DFT results

ReNi5 (Cmmm)
functional: AM05
remark: doubtful: it includes the strain energy of another functional's geometry
ΔEf: 0.00 eV atom⁻¹

LaTaO4 (lanthanum tantalum oxide) (C2/c)
functional: DFT (LDA)
remark: doubtful: it includes the strain energy of another functional's geometry
ΔEf: -3.61 eV atom⁻¹

ScPdP (F-43m)
functional: WC
bulk modulus: 130 GPa

Pt2Cu3Al3 intermetallic (P-62m), at the lattice parameters of Ni2Cu3Al3
functional: revTPSS
mean density of states in a window of roughly ±0.2 eV centred on EF: 0.248 states/eV per atom

ordered Ti3In0.5Ga0.5 (P-6m2)
functional: DFT-r2SCAN
density ρ: 5.726 g/cc
mean nearest-neighbour (NN) spacing: 2.865 Å
unit-cell edge length a: 5.796 Å
c lattice constant: 4.702 Å
mean bond length between the Ga site and its 12 nearest neighbours: 2.881 Å

LaFe2C2 (lanthanum iron carbide) (Fmmm)
functional: TM
mean atomic volume: 12.1 A^3/atom

Rb2LaBiS4 (P2/m)
functional: DFT-PBEsol
min. optical phonon freq. at Γ (imag. as negative): 39.80 1/cm
mean electronic dielectric constant ε∞: 5.998
orientationally averaged refractive index in the long-wavelength limit: 2.449

HAlO2 (R3m)
functional: DFT-r2SCAN
mean atomic volume: 7.8 A^3/atom
experiment: HAlO2 (Pnma): volume 7.37 Å³/atom (diffraction)

Ti3HfC2N2 (Cmmm)
functional: MACE-MPA-0 (machine-learned potential)
shear modulus (VRH average): 201.3 GPa
E_VRH: 487.8 GPa
Poisson's ratio from the Hill-averaged bulk and shear moduli: 0.212
polycrystalline longitudinal sound velocity: 8.604 km/s
transverse acoustic velocity vT in polycrystalline form: 5.203 km/s
elastic Debye temperature θD: 783.3 K

Ba2ZnGe (barium zinc germanide) (Fm-3m)
functional: PBEsol+SOC
ΔEf: -0.38 eV atom⁻¹

Mg2Mn2SeTe3 (P-4m2), on the lattice of Mg2Zn2SeTe3
functional: DFT-HSE06
mean nearest-neighbour (NN) spacing: 2.662 Å
mean bond length between the Mn site and its 4 nearest neighbours: 2.636 Å

La2W4Si3GeC2 (I4mm)
functional: PET-OMAD-S (machine-learned potential)
bulk modulus: 165 GPa

K2HSCl (P2_1/m)
functional: vdW-DF3-opt1
mean atomic volume: 24.8 A^3/atom

Heusler FeCo2Ge (Fm-3m), +1.2% strain applied along the [110] axis
functional: LAK
calculated E_gap: 0.00 eV

ordered MnS0.75Se0.25 (Cm), at the lattice parameters of Cd4S3Se
functional: DFT-r2SCAN
mean nearest-neighbour (NN) spacing: 2.550 Å
mean bond length between the Mn site and its 4 nearest neighbours: 2.573 Å

B2 YIn (Pm-3m)
functional: vdW-DF2
mean density of states in a window of roughly ±0.2 eV centred on EF: 0.652 states/eV per atom
Fermi velocity averaged over the Fermi surface: 4.319 10⁵ m/s

GaO (Imm2), +0.5% uniaxial strain along [010]
functional: DFT (LDA)
strain energy: 0.112 meV atom⁻¹
uniaxial tensile stress (negative in compression): 0.415 GPa

SrNi2Si (strontium nickel silicide) (R-3m)
functional: DFT (LDA)
mean atomic volume: 17.4 A^3/atom

TaCoSn (F-43m), on the lattice of VCoSn
functional: DFT-r2SCAN
largest atomic spin magnetic moment: 0.000 μ_B

NaNCO (R3m), at a pressure of 10 GPa
functional: DFT-r2SCAN
volumetric strain: -18.89 %

PbZn2HgSe2Te2 (Cm)
functional: DFT-HSE06
mean atomic volume: 30.4 A^3/atom

MgPtZnIn (F-43m)
functional: rSCAN
mean density of states in a window of roughly ±0.2 eV centred on EF: 0.275 states/eV per atom
Fermi velocity averaged over the Fermi surface: 11.69 10⁵ m/s

Lu2Sn2O7 (Fd-3m)
functional: DFT-r2SCAN
mean nearest-neighbour (NN) spacing: 2.095 Å
unit-cell edge length a: 10.30 Å
mean bond length between the Sn site and its 6 nearest neighbours: 2.044 Å
experiment: a = 10.3 Å (single crystal, single-crystal X-ray diffraction)

Na3MoO3F3 (R3)
functional: DFT-r2SCAN
static relative permittivity: 6.0

Rb2NaIrO6 (rubidium sodium iridium oxide) (Fm-3m)
functional: DFT-HSE06
calculated E_gap: 1.32 eV

Sr2PtAl intermetallic (R3m), +2% strain applied along the [11-20] axis
functional: MACE-MPA-0 (machine-learned potential)
min. optical phonon freq. at Γ (imag. as negative): 73.10 1/cm

ScGaAlN3 (I4mm)
functional: DFT-r2SCAN
directionally averaged hole effective mass (harmonic mean): 0.361 mₑ

HfRu2B2 (hafnium ruthenium boride) (I4/mmm), at a pressure of 8 GPa
functional: r²SCAN-L
mean atomic volume: 11.8 A^3/atom

AuSn2In intermetallic (P4/mmm)
functional: DFT-PBEsol
remark: doubtful
Fermi velocity averaged over the Fermi surface: 11.58 10⁵ m/s

InAl5As3P3 (P3m1), ε_biax = -1% in the (0001) plane
functional: DFT-HSE06
min. optical phonon freq. at Γ (imag. as negative): 40.51 1/cm

Au2Al2Se3S (Pm)
functional: PET-MAD-S 1.6+D3(BJ) (machine-learned potential)
mean atomic volume: 24.5 A^3/atom

YTaN2O (Pmc21)
functional: vdW-DF3-opt2
mean atomic volume: 12.6 A^3/atom